Benchmark for Cr3Ga (Pm-3n)

Lattice constant a: calculated: PBE 4.591 Å; r2SCAN 4.544 Å; PBEsol 4.535 Å | experiment: 4.645 Å (Cr3Si type); 4.65 Å (A15)
Formation energy: calculated: PBE -0.037 eV/atom; MACE-MPA-0 (machine-learned potential) -0.04 eV/atom; PBEsol -0.08 eV/atom; r2SCAN -0.007 eV/atom; MS-PBEl 0.08 eV/atom; PET-OMat-S (machine-learned potential) 0.016 eV/atom; SevenNet-l3i5 (machine-learned potential) -0.114 eV/atom; LDA -0.093 eV/atom | experiment: -47.2 kJ/mol, or -0.1223 eV/atom (formation enthalpy, powder, 298 K, direct synthesis calorimetry); -47.1 kJ/mol, or -0.122 eV per atom (formation enthalpy, give or take 0.019, by high-temperature direct synthesis calorimetry)
Volume: calculated: r2SCAN 14.34 Å³/atom; MS-PBEl 11.7 Å³/atom; SevenNet-l3i5 (machine-learned potential) 12.14 Å³/atom; PBE 12.1 Å³/atom; LDA 11.34 Å³/atom; SevenNet-0 (machine-learned potential) 12.1 Å³/atom; MACE-MPA-0 (machine-learned potential) 12.27 Å³/atom; PET-OMat-S (machine-learned potential) 12.08 Å³/atom; PBEsol 11.66 Å³/atom | experiment: 12.58 Å³/atom (diffraction)